DFT results

Compound & Space group & Case & Method & Atomic volume [Å^3/atom] & experiment \\
\hline
orthorhombic CsCuCl$_3$ & C222$_1$ & +0.5% biaxial strain in the (001) plane & BLYP+D3 & 29.2 & unstrained CsCuCl3 (P6122): volume = 26.94 Å³/atom (diffraction) \\